{"formula": "monoclinic PdThSe2", "sg": "P21/c", "xc": "r2SCAN meta-GGA", "cell volume per atom [Å^3/atom]": 23}
{"formula": "monoclinic Ga3AsSe3", "sg": "Cm", "xc": "r2SCAN+rVV10", "cell volume per atom [Å^3/atom]": 24}
{"formula": "HfIr3", "sg": "Pm-3m", "xc": "r2SCAN meta-GGA", "cell volume per atom [Å^3/atom]": 15, "lab value": "volume 15.23 Å³/atom (diffraction)"}
{"formula": "monoclinic Bi2HgO4", "sg": "P21/c", "xc": "r2SCAN+rVV10", "cell volume per atom [Å^3/atom]": 18}
{"formula": "Co2ScAl3O8", "sg": "P4332", "xc": "r2SCAN+U", "cell volume per atom [Å^3/atom]": 10}
{"formula": "tetragonal Hf2OsCd", "sg": "P4/nmm", "xc": "r2SCAN meta-GGA", "cell volume per atom [Å^3/atom]": 19}
{"formula": "BaPbSnTeSe2", "sg": "Cm", "xc": "r2SCAN+rVV10", "cell volume per atom [Å^3/atom]": 32}
{"formula": "orthorhombic NaRh2H7", "sg": "Cmmm", "xc": "r2SCAN meta-GGA", "cell volume per atom [Å^3/atom]": 8}
{"formula": "rhombohedral TaSe", "sg": "R-3m", "xc": "r2SCAN+rVV10", "cell volume per atom [Å^3/atom]": 21}
{"formula": "trigonal CaBe11Se12", "sg": "P-31m", "xc": "r2SCANh", "cell volume per atom [Å^3/atom]": 16}
{"formula": "tetragonal Sc4Ir3Cd2", "sg": "I4/mmm", "xc": "r2SCAN meta-GGA", "cell volume per atom [Å^3/atom]": 18}
{"formula": "orthorhombic Li4Ba6Sr6Ag2Sc6Hf3O24Te6", "sg": "Immm", "xc": "r2SCAN meta-GGA", "cell volume per atom [Å^3/atom]": 17}
{"formula": "tetragonal Cs5As3O10", "sg": "P41212", "xc": "r2SCAN meta-GGA", "cell volume per atom [Å^3/atom]": 21}
{"formula": "monoclinic Cu2ScO4", "sg": "C2/c", "xc": "r2SCAN+U", "cell volume per atom [Å^3/atom]": 10}
{"formula": "hexagonal Cs2KIn4B4N4", "sg": "P-6m2", "xc": "r2SCAN+rVV10", "cell volume per atom [Å^3/atom]": 23}
{"formula": "orthorhombic SnTe", "sg": "Pnma", "xc": "rev-vdW-DF2", "cell volume per atom [Å^3/atom]": 32, "lab value": "SnTe (Fm-3m): volume 31.11 Å³/atom (diffraction)"}
{"formula": "orthorhombic MgAl2O4", "sg": "Imma", "xc": "HSE06 hybrid DFT", "cell volume per atom [Å^3/atom]": 9, "lab value": "MgAl2O4 (Fd-3m): volume 9.42 Å³/atom (diffraction)"}
{"formula": "rhombohedral CuZn7Al7SnP8S8", "sg": "R3m", "xc": "r2SCANh", "cell volume per atom [Å^3/atom]": 20}
{"formula": "CsTi3Bi3", "sg": "C2/m", "case": "no spin", "xc": "r2SCAN+rVV10", "cell volume per atom [Å^3/atom]": 28}
{"formula": "LiBi4S7", "sg": "P1", "xc": "r2SCAN+rVV10", "cell volume per atom [Å^3/atom]": 25}
{"formula": "coesite (SiO2)", "sg": "C2/c", "xc": "r2SCAN+rVV10", "cell volume per atom [Å^3/atom]": 11, "lab value": "volume 11.38 Å³/atom (diffraction)"}
{"formula": "orthorhombic Rb2Mo3O10", "sg": "Pnma", "xc": "r2SCAN+U+rVV10", "cell volume per atom [Å^3/atom]": 15}
{"formula": "RaPb2TeSe2", "sg": "P-3m1", "xc": "r2SCAN+rVV10", "cell volume per atom [Å^3/atom]": 34}
{"formula": "tetragonal Li2Cu2HgZnSn2S8", "sg": "P-4", "xc": "r2SCAN meta-GGA", "cell volume per atom [Å^3/atom]": 21}
{"formula": "K2PdSb2", "sg": "Cmcm", "xc": "r2SCAN meta-GGA", "cell volume per atom [Å^3/atom]": 33}
{"formula": "tetragonal Mg3HfTi5O3N6", "sg": "I4mm", "xc": "r2SCAN meta-GGA", "cell volume per atom [Å^3/atom]": 10}
{"formula": "LiSr2SbTe", "sg": "P63/mmc", "xc": "r2SCAN+rVV10", "cell volume per atom [Å^3/atom]": 32}
{"formula": "NiMn7O16", "sg": "P2/m", "xc": "r2SCAN meta-GGA", "cell volume per atom [Å^3/atom]": 9}
{"formula": "orthorhombic Ni22Ge7S4", "sg": "Amm2", "xc": "r2SCAN+rVV10", "cell volume per atom [Å^3/atom]": 13}
{"formula": "CsTcO4", "sg": "Pbcn", "xc": "r2SCAN+rVV10", "cell volume per atom [Å^3/atom]": 20}
{"formula": "NaNO3", "sg": "P4332", "xc": "r2SCAN+rVV10", "cell volume per atom [Å^3/atom]": 24, "lab value": "NaNO3 (R-3c): volume 12.48 Å³/atom (293 K, diffraction)"}
{"formula": "tetragonal Cs2CaH2Cl2", "sg": "I4/mmm", "xc": "r2SCAN+rVV10", "cell volume per atom [Å^3/atom]": 28}